Crystal	Space group	System	Functional	Remark	Result	experiment
tetragonal K<sub>2</sub>SrSiO<sub>4</sub>	I-42m	-	HSE06	-	formation energy per atom -2.40 eV/atom	-
CsTlIn2I4	P2/m	+1% uniaxial strain along [010]	r2SCAN	-	cell volume per atom 47.0 Å^3/atom	-
tetragonal TiIn<sub>4</sub>N<sub>5</sub>	I-4m2	-	PET-MAD-S 1.6 (machine-learned potential)	-	K<sub>0</sub> 145 GPa	-
orthorhombic Cd<sub>3</sub>Pd<sub>3</sub>Zn<sub>2</sub>	Immm	-	HSE06	-	formation energy per atom -0.48 eV/atom	-
monoclinic Ag<sub>2</sub>CdSiSTe<sub>3</sub>	Cm	-	PBEsol	-	K<sub>0</sub> 48 GPa	-
CrRh2Pt	C2/m	-	r2SCAN	-	lattice parameter along the a axis 5.400 Å; cell parameter along the b axis 5.401 Å; c-axis lattice parameter 3.815 Å; mass per unit volume 13.52 g/cm3; mean nearest-neighbour (NN) spacing 2.699 Å; Cr–neighbour distance averaged over the 12 closest atoms 2.699 Å	-
Ga8P4As3Sb	P3m1	-	HSE06	-	theoretical band gap 0.43 eV	-
orthorhombic CsBi<sub>2</sub>F<sub>7</sub>	Cmmm	+1.5% strain along the [001] axis, no transverse cell relaxation	HSE06	-	theoretical E<sub>g</sub> (direct) 4.811 eV; energy relative to the unstrained structure 1.943 meV/atom; tension-positive uniaxial stress 2.054 GPa	-
monoclinic SrZn<sub>2</sub>Cl<sub>4</sub>F<sub>2</sub>	C2/m	-	r2SCAN	doubtful	hole effective mass m<sub>h</sub>* harmonically averaged over directions 2.119 mₑ	-
orthorhombic Ga<sub>3</sub>Al<sub>2</sub>AsSb<sub>4</sub>	Imm2	uniaxially strained by +0.75% along [010]	PBEsol	-	cell volume per atom 27.6 Å^3/atom	-
magnesiocoulsonite (MgV<sub>2</sub>O<sub>4</sub>)	-	(001) plane strained biaxially by +3%, remaining dimensions unchanged	HSE06	not the ground state	largest on-site spin moment 1.875 Bohr magnetons	MgV2O4 (Fd-3m): ordered moment = 0.47 μB (for V, the component along c, at a low temperature, by neutron diffraction, on a single crystal)
VPd3	Pm-3m	-	r2SCAN	-	spin polarisation near the Fermi level 59.69 %; highest Gamma-point phonon wavenumber of the calculated cell 246.7 cm⁻¹; largest on-site spin moment 1.676 Bohr magnetons	-
B2 IrAl	-	-	PBEsol	-	formation energy per atom -0.93 eV/atom	formation enthalpy = -185 kJ/mol (give or take 0.018, by direct synthesis calorimetry)
trigonal Ti<sub>3</sub>Mo<sub>2</sub>Si<sub>3</sub>C<sub>8</sub>	P3m1	-	PET-OMAD-S (machine-learned potential)	-	polycrystalline shear modulus in the Voigt-Reuss-Hill approximation 65.65 GPa; isotropic Young's modulus in the Voigt–Reuss–Hill (VRH) scheme 176.5 GPa; elastic stiffness c11 300.1 GPa; elastic stiffness c12 124.2 GPa; elastic stiffness c13 122.8 GPa; elastic stiffness c33 366.9 GPa	-
cubic FeCoAl<sub>2</sub>	Fm-3m	at a pressure of 10 GPa	PBEsol	-	cell volume per atom 10.8 Å^3/atom	-
tetragonal SrLi<sub>2</sub>SiTe<sub>4</sub>	I-42m	(001) in-plane biaxial strain of +1.6%	r2SCAN	-	theoretical E<sub>g</sub> (direct) 0.984 eV	-
rhombohedral Na<sub>2</sub>AgRhCl<sub>6</sub>	R3	-	PBEsol	without LO-TO splitting	highest-frequency Γ mode without LO–TO splitting 323 cm⁻¹	-
tetragonal MgAg<sub>2</sub>SiTe<sub>4</sub>	I-42m	-	PBEsol	doubtful	direction-averaged optical dielectric constant 9.947; directionally averaged lattice thermal conductivity κ<sub>L</sub> at room temperature 1.247 W/(m·K); lattice thermal conductivity perpendicular to the c axis at room temperature 1.350 W/(m·K); lattice thermal conductivity κ<sub>L</sub> along c at room temperature 1.042 W/(m·K); κ<sub>l</sub>,avg (300 K, no isotope scattering) 1.265 W/(m·K); n<sub>∞</sub> (orientational average) 3.154	-
PdFe8	I4/mmm	-	r2SCAN	-	cell volume per atom 12.2 Å^3/atom	-
PdCoO<sub>2</sub> delafossite	-	uniaxially strained by +1% along [0001]	PET-OMat-S (machine-learned potential)	-	cell volume per atom 10.6 Å^3/atom	-
Pt5Ag3	R-3m	-	r2SCAN	-	cell volume per atom 15.8 Å^3/atom	-
YSc2Rh3	P4/mmm	-	PET-OMAD-S (machine-learned potential)	-	formation energy per atom -0.93 eV/atom	-
tetragonal La<sub>2</sub>Zn<sub>2</sub>AsSbO<sub>2</sub>	P4mm	(001) plane strained biaxially by +2.4%, remaining dimensions unchanged	GAM	-	energy relative to the unstrained structure 8.889 meV/atom; mean in-plane stress (negative in compression) 3.158 GPa	-
CdZnTe2	Pmm2	+1% biaxial strain in the (001) plane	r2SCAN	without LO-TO splitting	highest-frequency Γ mode without LO–TO splitting 184 cm⁻¹	-
Bi2SeO6	Ccce	-	EV93	-	direction-averaged optical dielectric constant 5.146; n<sub>∞</sub> (orientational average) 2.268	-
orthorhombic W<sub>2</sub>VSi<sub>6</sub>	Fmmm	-	PET-OMAD-S (machine-learned potential)	-	polycrystalline shear modulus in the Voigt-Reuss-Hill approximation 159.0 GPa; isotropic Young's modulus in the Voigt–Reuss–Hill (VRH) scheme 378.0 GPa; VRH Poisson's ratio 0.189; polycrystalline longitudinal sound velocity 7.083 km s⁻¹; shear sound speed (polycrystalline) 4.388 km s⁻¹; Debye temperature from elastic constants 610.8 K	-
tetragonal GaAl<sub>4</sub>P<sub>5</sub>	I-4	-	PBEsol	-	elastic stiffness c13 65.28 GPa; elastic stiffness c33 129.2 GPa; elastic stiffness c44 60.97 GPa; VRH Poisson's ratio 0.270; Vickers hardness predicted by an empirical model 7.104 GPa; polycrystalline longitudinal sound velocity 7.427 km s⁻¹	-
MgPb5	P-62m	-	PBEsol	-	cell volume per atom 28.7 Å^3/atom	-
Cd4SSe3	I-42m	-	r2SCAN	-	cell volume per atom 27.9 Å^3/atom	-
tetragonal AgInCl₄	I-4	at 3 GPa	r2SCAN+D3(BJ)+SOC	-	cell volume per atom 24.5 Å^3/atom	-
Cs2Cd2BrCl5	Cm	-	HSE06	-	theoretical E<sub>g</sub> (direct) 4.351 eV	-
rhombohedral Sc<sub>6</sub>TeSe<sub>12</sub>	R-3	-	SevenNet-0 (machine-learned potential)	-	cell volume per atom 24.9 Å^3/atom	-